Formula, Symmetry, Case, Method, Remark, Magnetic moment per atom [μB/atom], expt.
Ba2RuNbO6, P4/mmm, +3% uniaxial strain along [110], DFT (LDA), -, 0.06, -
ErZn5, P6/mmm, -, DFT-PBE, -, 0.42, -
Gd3Pd20As6, Fm-3m, -, PBE+U, -, 0.74, -
GaFeO3, R-3, "ε_[1-100] = -3%, uniaxial", DFT-PBEsol, -, 0.00, "unstrained GaFeO3 (orthorhombic Pc2_1n, Pna21): saturation moment per atom = 0.09 μB (ceramic, 5 K, vibrating sample magnetometry)"
K3Fe2Cl7, I4/mmm, -, hybrid DFT (HSE06), -, 0.67, -
O'3-NaNiO2, -, -3.6% (001) biaxial strain, DFT-PBEsol, -, 0.25, -
FeSbS2Se2, P-6m2, -, rVV10, not the ground state, 0.31, -
W13Co7Ni6, R-3m, -, DFT-PBE, -, 0.07, -
LaCoO3, Imma, -, DFT-PBE, -, 0.31, LaCoO3 (phase not stated): saturation moment per atom = 0.14 μB (epitaxial film under tensile strain)
Mg2TiCrO6, P4/mmm, -, DFT-PBE, -, 0.20, -
WMo2VS8, P-6m2, -, DFT (LDA), -, 0.00, -
CuTlF4, R-3m, -, DFT-PBEsol, -, 0.07, -